Calculated properties

Calculations on orthorhombic CuSn4 [Ccce, #68] with PBE (remark: doubtful: it includes the strain energy of another functional's geometry) yield a heat of formation of 0.04 eV atom⁻¹.

With PBEsol, we obtain for the (110) tetragonal hafnium titanate surface [I4_1/amd, #141] (film 4.8 angstroms in thickness) a calculated E_gap of 3.21 eV. When HfTiO4 (orthorhombic, Pbcn) is measured, the optical gap is 3.42 eV (film, annealed, indirect allowed transition, XPS Hf:Ti 0.38:0.62, optical absorption).

Calculations on trigonal Pt2Al3 [P-3m1, #164] with PBE yield a unit-cell parameter a of 4.237 angstrom and a c lattice constant of 5.237 angstrom. In experiments on Pt2Al3 (P-3m1), a = 4.207, c = 5.173 Å (Ni2Al3 type, powder XRD with LaB6 standard).

Calculations on the (110) tetragonal tantalum tetratelluride surface [P4/mcc, #124] (film 9.2 angstroms in thickness) with PET-OMat-S (machine-learned potential) yield a γ_surf of 0.11 J/m^2.

With PBEsol, we obtain for TiP-type HfAs [P6_3/mmc, #194] a N(E) within ~0.2 eV of EF of 0.273 states/eV per atom.

With PBE+D3(BJ), we obtain for monoclinic Ga4Se3S [Pm, #6] a calculated largest energy gap near the Fermi level of 0.936 eV and a calculated energy gap between occupied and unoccupied states of 0.936 eV.

With PBE+D3(BJ), we obtain for monoclinic WMoTe4 [Cm, #8] a K0 of 48 GPa.

With PET-OMAD-S+D3(BJ) (machine-learned potential), we obtain for orthorhombic WMoSe3Te [Pmn2_1, #31] (remark: without LO-TO splitting) a highest optical phonon frequency at Γ of 330 cm^-1.

With HSE06@PBE, we obtain for tetragonal calcium hydride [P4_2/mnm, #136] a calculated E_gap of 4.00 eV.

Calculations on the (110) B2 cobalt aluminide surface (film 12.0 angstroms in thickness) with MACE-MPA-0 (machine-learned potential) yield a γ_surf of 2.10 J/m^2.

Calculations on the (10-10) anti-NiAs-type niobium mononitride surface (film 5.2 angstroms in thickness) with PBEsol (remark: doubtful: it includes the strain energy of another functional's geometry) yield a γ_surf of 2.48 J/m^2.

With rev-vdW-DF2, we obtain for a 2D sheet of monoclinic Ge4SSeTe2 [Pm, #6] (1 monolayer) a VBM depth below vacuum of 4.45 eV.

Calculations on the (11-20) hexagonal Ni2AsBi surface [P-6m2, #187] (film 3.8 angstroms in thickness) with PBE+rVV10L yield a N(E) within ~0.2 eV of EF of 0.585 states/eV per atom.

Calculations on the (10-10) L11 NiCu surface (film 3.6 angstroms in thickness) with optB88-vdW (remark: doubtful: it includes the strain energy of another functional's geometry) yield a γ_surf of 2.40 J/m^2.

With PBEsol, we obtain for a neutral Mn vacancy in MnSe2 [Pa-3] (24-atom cell) (remark: not the ground state) a N(E) within ~0.4 eV of EF of 0.659 states/eV per atom, a spin polarisation near the Fermi level of -78.28 %, a net spin magnetic moment per cell of 9.114 Bohr magnetons and a maximum atom-resolved spin moment of 1.347 Bohr magnetons.

With PBE, we obtain for the (110) cubic VPtSi surface [F-43m, #216] (film 10.3 angstroms in thickness) (remark: doubtful) a work function Φ of 4.56 eV.

Calculations on a 2D sheet of monoclinic Hf2S2SeTe [Pm, #6] (1 monolayer) with PBE+D3(BJ) (remark: doubtful) yield a work function Φ of 4.91 eV.

With SevenNet-l3i5 (machine-learned potential), we obtain for orthorhombic Hf2Ti2CN [Cmmm, #65] a lowest q = 0 optical phonon frequency ν_opt (minus sign if imaginary) of 32.62 cm^-1.

With PBEsol, we obtain for the (100) orthorhombic Ga2AlAs3 surface [Imm2, #44] (film 10.1 angstroms in thickness) an average nearest-neighbor distance ⟨dNN⟩ of 2.448 angstrom, a film thickness measured between the outermost atomic centers of 8.522 angstrom and a closest atom–atom distance of 2.425 angstrom.

With PBEsol, we obtain for the (001) rock-salt titanium mononitride surface [Fm-3m, #225] (film 8.4 angstroms in thickness) an average nearest-neighbor distance ⟨dNN⟩ of 2.034 angstrom, a film thickness measured between the outermost atomic centers of 6.398 angstrom and a closest atom–atom distance of 1.966 angstrom.

Calculations on a P atom occupying an O lattice site (site 1 of 4) in tetragonal Sr3Ti2SnO9 [P4/mmm, #123] (1/18 substitution) with PBE (remark: doubtful) yield a substitutional energy of 5.81 eV.

Calculations on the (010) orthorhombic GaAl2P2As surface [Imm2, #44] (film 9.8 angstroms in thickness) with LDA yield a VBM depth below vacuum of 5.57 eV.

Calculations on the (001) surface of AuGa [Pnma] (12.6 Å film) with PET-MAD-S 1.6 (machine-learned potential) yield a γ_surf of 0.91 J/m^2.

Calculations on cubic Be2Li [Fd-3m, #227] with PBE yield a N(E) within ~0.4 eV of EF of 0.245 states/eV per atom.